DFT results

PBEsol gives β-copper(II) diphosphate a calculated smallest direct band-gap energy Eg,dir of 0.88 eV.
HSE06 gives GeRuO4 (I4_1md) an E_f of -1.4 eV/atom.
PBE gives ScZrCoCu intermetallic (F-43m) a density ρ of 6.52 g/cm3, a formation energy with respect to competing phases of 46 meV per atom, a crystal binding energy relative to isolated atoms of 4.98 eV/atom and a DOS at EF of 0.88 per eV per atom.
PBE predicts that the bismuth uranium nitride BiU2N2 (I4/mmm) has an average volume per atom of 19 Å³ per atom. In experiments on it, the volume is 19.37 Å³/atom (diffraction).
r2SCAN predicts that the lanthanum ruthenium silicide LaRuSi2 (Cmcm) has an E_f of -0.8 eV/atom.
r²SCAN+rVV10 gives Rb2CuSbCl6 (Fm-3m) an average volume per atom of 27 Å³ per atom.
r2SCAN predicts that RbCaBi intermetallic (P4/nmm) has a density ρ of 4.30 g/cm3, a formation energy with respect to competing phases of -105 meV per atom and a crystal binding energy relative to isolated atoms of 2.60 eV/atom.
r2SCAN predicts that BiSi2BO4(BO3)2 (C2) has an average volume per atom of 13 Å³ per atom.
r2SCAN predicts that the lanthanum nickel oxide LaNiO3 (R-3c) has a magnetization M of 0.0 μ_B/atom.
HSE06 predicts that the potassium bismuth technetium oxide KBiTc2O6 (R3) has a calculated smallest direct band-gap energy Eg,dir of 2.57 eV.
r2SCAN gives Ba3Ir7Zn4In4 intermetallic (Cmmm) a calculated band gap of 0.0 eV.
PBEsol, harmonic predicts that the barium strontium tantalum oxide Ba2Sr2Ta2O9 (P-3m1) has a PBEsol frequency of the lowest zone-center optical mode (imaginary given as negative) of -125 cm^-1, a PBEsol maximum zone-center phonon frequency without the nonanalytic term of 831 cm^-1, a lowest cell-doubling zone-boundary phonon frequency from PBEsol (imaginary frequencies given as negative) of -131 cm^-1, a most negative imaginary-mode wavenumber calculated with the PBEsol functional (0 if none) of -131 cm^-1 and an ω_max (PBEsol phonons) of 847 cm^-1.
r²SCAN0 predicts that LiYF4 (lithium yttrium tetrafluoride) (P3) has an average volume per atom of 11 Å³ per atom. As measured, LiYF4 (I41/a) has a volume of 11.93 Å³/atom (diffraction).
r²SCAN+rVV10 gives the thallium tin telluride Tl2SnTe2 (Cm) a density ρ of 7.83 g/cm3, a formation energy with respect to competing phases of 24 meV per atom and a crystal binding energy relative to isolated atoms of 2.93 eV/atom.
PBE gives the cesium potassium chromium bromide Cs2KCrBr6 (P2_1/c) a magnetization M of 0.0 μ_B/atom.
r2SCAN gives Ce12Ni2Sn3 intermetallic (I4/mmm) an average volume per atom of 27 Å³ per atom.